DFT results

r²SCAN+rVV10 run on hexagonal Cl3Eu finished: largest site-resolved magnetic moment = 6.24 Bohr magnetons, saturation magnetization = 0.71 T, energy gain of the FM state over the most stable alternative spin configuration = 3 meV per magnetic atom
r2SCAN run on Y5Ge3 [P63/mcm] finished: mass per unit volume = 5.46 g/cc, energy relative to competing phases = -41 meV per atom, E_coh = 4.96 eV atom⁻¹, electronic DOS g(EF) = 0.49 per eV per atom [measured: density = 5.4 g/cm³ (hexagonal)]
r2SCAN run on Ca2HPd2 [P4/mmm, #123] finished: mass per unit volume = 5.52 g/cc, energy relative to competing phases = 44 meV per atom, E_coh = 3.58 eV atom⁻¹, electronic DOS g(EF) = 0.28 per eV per atom
r2SCAN run on Mg3P2 [P-3m1] finished: V/N = 19.4 Å³ per atom [measured: Mg3P2 (Pn-3m): volume = 20.75 Å³/atom (diffraction)]
PBEsol run on Be2Pt3Sr [P6/mmm, #191] finished: Allen–Dynes logarithmic average frequency = 15.9 meV, λ × mean-squared phonon energy = 218 meV²
HSE06 run on CoO2Sr [Fmmm, #69] finished: computed lowest direct bandgap = 2.73 eV
PBE run on Cu4InTi [F-43m, #216] finished: mass per unit volume = 8.08 g/cc, energy relative to competing phases = 28 meV per atom, E_coh = 3.67 eV atom⁻¹, electronic DOS g(EF) = 1.00 per eV per atom
r2SCAN run on Rh5Zr3 [Cmcm, #63] finished: mass per unit volume = 9.95 g/cc, energy relative to competing phases = -31 meV per atom, E_coh = 6.40 eV atom⁻¹, electronic DOS g(EF) = 0.36 per eV per atom
r²SCAN+rVV10 run on AgNaO2 [Pnma, #62] finished: computed lowest direct bandgap = 1.59 eV
linear response in r²SCAN run on AlCScTi2 [P4/mbm, #127] finished: electron-phonon coupling parameter λel-ph = 0.35
r2SCAN run on BiMg [P-3m1, #164] finished: formation enthalpy = -0.18 eV atom⁻¹
r²SCAN+D4 run on Br3RhTe6 [R-3c, #167] finished: magnetic moment per atom = 0.00 μB per atom
r²SCAN+rVV10 with independent particles and G0W0's gap, where absorption reaches 1 per μm run on Ba3O9SrTa2 [P6_3/m, #176], gap: G0W0, wavelength: 233, thickness: 500 finished: E(α = 1 μm⁻¹) = 6.51 eV
r²SCAN+rVV10 run on Cl5Cs2LiTl2 [I-4m2, #119] finished: formation enthalpy = -1.82 eV atom⁻¹
r2SCAN run on InGa3 [R-3m] finished: formation enthalpy = 0.09 eV atom⁻¹
r²SCAN+rVV10 run on Cl4NaY [P-1, #2] finished: magnetic moment per atom = 0.00 μB per atom
r2SCAN run on BBaNdO4 [Pmc2_1, #26] finished: formation enthalpy = -3.23 eV atom⁻¹
PBE0 run on F2O2TlV [P2_1, #4] finished: computed lowest direct bandgap = 4.31 eV, computed Eg^SOC = 4.16 eV, mass per unit volume = 5.28 g/cc
r2SCAN run on GaIrV6 [Pm-3, #200] finished: computed band gap = 0.00 eV
r2SCAN run on AgO4PdRb3 [Cmcm, #63] finished: maximum phonon frequency ω_max at the Gamma point (no NAC) = 576 cm^-1, frequency ω of the phonon with the highest infrared intensity = 480 cm^-1, fraction of the total IR intensity in the strongest line = 46 %, ΣI_IR/V (all modes) = 16.97 km/mol per Å³
r2SCAN run on chalcopyrite AgAlTe2 finished: bulk modulus B0 = 47 GPa
r2SCAN run on AgMoZn6 [Fm-3m, #225] finished: magnetic moment per atom = 0.00 μB per atom
r²SCAN+D4 run on GaH2Br5 [P1] finished: formation enthalpy = -0.58 eV atom⁻¹
r²SCAN+rVV10 run on CaAl2Te4 [I-4] finished: mass per unit volume = 4.33 g/cc, energy relative to competing phases = 56 meV per atom, E_coh = 3.69 eV atom⁻¹
r²SCAN+rVV10 run on F6Na2Sn [P4_2/mnm, #136] finished: magnetic moment per atom = 0.00 μB per atom
HSE06 run on Ga2P2Sr [P6_3/mmc, #194] finished: computed lowest direct bandgap = 1.16 eV
r²SCAN+rVV10 run on B2BaP4 [C2, #5] finished: computed band gap = 1.41 eV
optB86b-vdW run on AgMgInBr6 [P312] finished: mass per unit volume = 4.74 g/cc, energy relative to competing phases = 0 meV per atom
HSE06 run on HgZrF6 [R-3] finished: computed band gap = 5.80 eV
PBEsol run on Ga6NbZr [P4/mmm, #123] finished: formation enthalpy = -0.45 eV atom⁻¹
phonons alone in r²SCAN, at 300 K run on MoP2 [Cmc2_1, #36] finished: electron mean free path λ at 300 K (r2SCAN) = 16.8 nm
HSE06 run on Ba4Bi2O [I4mm, #107] finished: V/N = 37.7 Å³ per atom